Calculated properties

At the HSE level, orthorhombic AlIn4P3Sb2 (Imm2) (under 8 GPa pressure) shows a cell volume per atom of 25.2 Å3/atom.
At the r²SCAN level, hexagonal PdSr3 (P6322) shows a cell volume per atom of 43.3 Å3/atom.
At the GGA-PBEsol level, orthorhombic Ni6CoFe (Cmcm) shows a cell volume per atom of 10.5 Å3/atom.
At the PET-OMAD-S+D3(BJ) (machine-learned potential) level, triclinic C7H9NO2S (P1) (under 2 GPa pressure) shows a cell volume per atom of 8.3 Å3/atom. Measurements on C7H9NO2S (P1) at ambient pressure find a volume of 10.14 Å³/atom (295 K, diffraction).
According to r²SCAN, monoclinic Sr2Nb2O7 (strontium pyroniobate) (C2/m) has a cell volume per atom of 17.9 Å3/atom. Measurements on Sr2Nb2O7 (Cmc21) find a volume of 13.58 Å³/atom (diffraction).
At the GGA-PBEsol level, double perovskite OsCuBa2O6 (under biaxial strain of -4.5% in the (001) plane) shows a cell volume per atom of 13.1 Å3/atom.
According to r2SCAN+SOC, tetragonal Au2LaSbAs (P4/nmm) has a cell volume per atom of 23.5 Å3/atom.
At the HSE level, TlLi2BiCl6 (R-3) (at 0.5 GPa) shows a cell volume per atom of 28.9 Å3/atom.
According to GGA-PBEsol, orthorhombic BaSiO3 (barium metasilicate) (P212121) (under biaxial strain of -1.2% in the (001) plane) has a cell volume per atom of 15.6 Å3/atom.
According to LDA, monoclinic NaSbS2 (sodium antimony disulfide) (C2/c) has a cell volume per atom of 21.7 Å3/atom. Measurements on NaSbS2 (P-1) find a volume of 23.95 Å³/atom (diffraction).
According to PET-MAD-S 1.6+D3(BJ) (machine-learned potential), monoclinic Ti2KCsO12I2 (C2) (under biaxial strain of +0.8% in the (001) plane) has a cell volume per atom of 16.5 Å3/atom.
According to GGA-PBEsol, tetragonal Cu4KS3 (P4/mmm) (under biaxial strain of -2% in the (001) plane) has a cell volume per atom of 16.4 Å3/atom.
According to MS2, tetragonal SbGaO2Se (P4mm) (under biaxial strain of +1.5% in the (001) plane) (remark: doubtful: the pseudopotential, basis or grid may have caused an error) has a cell volume per atom of 16.5 Å3/atom.
According to rVV10, orthorhombic C4H12CdI2N4Se4 (Fdd2) has a cell volume per atom of 16.2 Å3/atom.
At the GGA-PBEsol level, rhombohedral Hf7Ca2O16 (R-3) shows a cell volume per atom of 12.0 Å3/atom. Measurements on Hf7Ca2O16 (R-3) find a volume of 12.21 Å³/atom (diffraction).
According to r²SCAN, tetragonal Mo4W5Ta (P4/mmm) (under biaxial strain of +3% in the (001) plane) has a cell volume per atom of 16.7 Å3/atom.
According to r²SCAN, Ac2Sc4O8IBr (I4/mmm) has a cell volume per atom of 17.6 Å3/atom.
At the GGA-PBEsol level, hexagonal GaAu2 (P63/mmc) shows a cell volume per atom of 16.7 Å3/atom. As measured, GaAu2 (Cmc21) has a volume of 16.81 Å³/atom (diffraction).
At the MACE-MPA-0 (machine-learned potential) level, monoclinic CuPdCo4 (Cm) shows a cell volume per atom of 12.0 Å3/atom.
At the GGA-PBEsol level, tetragonal Rh4CoCr2V (I4/mmm) (under 1.5 GPa pressure) (remark: doubtful) shows a cell volume per atom of 12.5 Å3/atom.
At the GGA-PBEsol level, tetragonal NiPd2Pt2Co3 (P-4m2) shows a cell volume per atom of 12.8 Å3/atom.
At the r²SCAN level, orthorhombic Ag5Pd4 (Immm) shows a cell volume per atom of 16.1 Å3/atom.
According to GGA-PBEsol, orthorhombic Sc4SiSe2S (Pmmm) has a cell volume per atom of 19.0 Å3/atom.
At the PET-OMat-S (machine-learned potential) level, Cu2CdSnSe4 (Pmm2) shows a cell volume per atom of 25.5 Å3/atom. Experiment gives Cu2CdSnSe4 (I-42m) a volume of 24.26 Å³/atom (diffraction).
At the GGA-PBEsol level, orthorhombic Ga2PtLa (Cmmm) shows a cell volume per atom of 20.8 Å3/atom.
At the r²SCAN level, CrAu3 (I4/mmm) shows a cell volume per atom of 17.1 Å3/atom.
At the PET-OMat-S+D3(BJ) (machine-learned potential) level, Cd2Zn2SeTe3 (Pmm2) shows a cell volume per atom of 29.8 Å3/atom.
At the MACE-MPA-0+D3(BJ) (machine-learned potential) level, rhombohedral InBi3S6 (R3m) (under 1.5 GPa pressure) shows a cell volume per atom of 24.0 Å3/atom.
According to SevenNet-l3i5 (machine-learned potential), orthorhombic FeZrH (Pmma) has a cell volume per atom of 11.2 Å3/atom.
At the rev-vdW-DF2 level, rhombohedral PoSe2 (R-3m) (uniaxially strained by +2% along [1-100]) shows a cell volume per atom of 29.5 Å3/atom.
At the PET-OMat-S (machine-learned potential) level, rhombohedral Al5In2As4Sb3 (R3m) shows a cell volume per atom of 27.9 Å3/atom.
According to HISS, Ag8CuSn3 (P3m1) has a cell volume per atom of 19.7 Å3/atom.